Computed values

Task: estimate the DFT (r2SCAN) result for Ca3TiCAs2 (P-6m2) (at 1 GPa) (remark: not the ground state).
Answer: magnetization M 0.2 μB per atom

Task: estimate the DFT (r2SCAN) result for Ca₂FeNbO₆ (Pmm2).
Answer: magnetization M 0.5 μB per atom

Q: What does DFT-PBE give for FeHf2NbO8 (Cmm2)?
A: The magnetization M is 0.4 μB per atom.

Q: What does DFT (r2SCAN) give for Na₃Cr₃VO₈ (C2/m)?
A: The magnetization M is 0.1 μB per atom.

Task: estimate the DFT-PBE result for NbCoNiAl (P4mm).
Answer: magnetization M 0.0 μB per atom

Task: estimate the revPBE result for GdYO₂ (R3m) (ε_biax = +2% in the (0001) plane).
Answer: magnetization M 1.7 μB per atom

Q: What does PBEsol+U give for CaCoSi₂O₆ pyroxene?
A: The magnetization M is 0.3 μB per atom.

Task: estimate the DFT (r2SCAN) result for Li₄Cu₂Mn₂O₇ (C2/m).
Answer: magnetization M 0.5 μB per atom

Q: What does DFT-PBEsol give for MnCoO₃ (R-3)?
A: The magnetization M is 0.0 μB per atom.
As measured, it has a saturation moment per atom of 0.144 μB (ilmenite, extrapolated to 0 K and infinite field).

Task: estimate the AM05 result for FeNi (Pm-3m) (fixed FePd cell).
Answer: magnetization M 1.9 μB per atom
Measurements on unstrained Fe0.5Ni0.5 (alloy, Fm-3m) find a saturation moment per atom of 1.65 μB (magnetisation).

Task: estimate the DFT (r2SCAN) result for Co₃Pd (P-6m2).
Answer: magnetization M 1.5 μB per atom

Q: What does DFT-PBE give for Ru₅Co (P-6m2)?
A: The magnetization M is 0.2 μB per atom.

Task: estimate the DFT-PBE result for EuGa₂Al₂ (I4/mmm).
Answer: magnetization M 1.4 μB per atom
In the lab, EuGa2Al2 (I4/mmm) shows a saturation moment per atom of 1.4 μB (tetragonal ordered BaAl4-type, Al on 4d and Ga on 4e, single crystal, 1.8 K, magnetisation isotherms up to 7 T).

Task: estimate the DFT (r2SCAN) result for Mg₂CoO₃ (Immm).
Answer: magnetization M 0.0 μB per atom

Task: estimate the DFT-PBE result for Ti₂TaVO₈ (Pmm2) (+1.5% shear, axes [100] and [001]).
Answer: magnetization M 0.1 μB per atom

Task: estimate the DFT (LDA) result for Fe₃Co₃Mg₂C₂ (P4mm) (uniaxial [110] strain of -0.5%).
Answer: magnetization M 0.5 μB per atom

Task: estimate the RPBE result for MnHgSSe (P3m1) (at 2 GPa).
Answer: magnetization M 1.2 μB per atom

Task: estimate the WC result for Ba2CaOsO6 (Fm-3m) (-1% biaxial strain in the (111) plane) (remark: not the ground state).
Answer: magnetization M 0.1 μB per atom

Task: estimate the WC result for LiLaVAs₂ (Pmmm) ((100)-layered antiferromagnetic order).
Answer: magnetization M 0.0 μB per atom

Task: estimate the SCAN result for ScBi₂FeO₆ (R3) (uniaxial [0001] strain of +1.5%) (remark: not the ground state).
Answer: magnetization M 0.5 μB per atom

Task: estimate the LDA+U result for manganese phosphorus trisulfide (C2/m).
Answer: magnetization M 0.0 μB per atom

Q: What does DFT-PBEsol give for CaNdV₂O₅ (P4/mmm) (remark: doubtful: the cells may be in different spin or electronic states, so their differences needn't come from the stated change)?
A: The magnetization M is 0.4 μB per atom.

Q: What does DFT-PBE give for LaCrZnAl₃ (Pmma)?
A: The magnetization M is 0.4 μB per atom.

Task: estimate the DFT-PBEsol result for MgCdCu₂O₄ (Pm) (Pm ordering, 62% unlike pairs).
Answer: magnetization M 0.2 μB per atom

Q: What does DFT-PBE give for TiVO4 (P21/m) (-3% biaxial strain in the (100) plane)?
A: The magnetization M is 0.2 μB per atom.

Task: estimate the DFT-PBEsol result for CrAlHfN3 (I4mm).
Answer: magnetization M 0.4 μB per atom

Q: What does DFT-PBE give for Ca2Cr2Rh3C4 (Fmmm)?
A: The magnetization M is 0.0 μB per atom.

Task: estimate the PW91 result for iron (I4/mmm).
Answer: magnetization M 0.0 μB per atom
As measured, Fe (bct, I4/mmm) has a saturation moment per atom of 2.2 μB (40 K, 0.8 nm film on MgO(001), Au capped, polarised neutron reflection).

Q: What does PW91 give for Sr₂HfMnO₆ (P4/mmm) (remark: not the ground state)?
A: The magnetization M is 0.3 μB per atom.

Task: estimate the DFT-PBE result for NbMo₂CrN₄ (P2/m) (ε_biax = -1.5% in the (100) plane).
Answer: magnetization M 0.1 μB per atom

Q: What does DFT-PBEsol give for ZrCr₂MoN₄ (P3m1) (P3m1 ordering, 12% unlike pairs) (remark: not the ground state; doubtful: a reported test of magnetic order or of stability may not show what is said of it)?
A: The magnetization M is 0.0 μB per atom.

Q: What does DFT-PBE give for CrNbN₂ (R-3m) (at 20 GPa)?
A: The magnetization M is 0.4 μB per atom.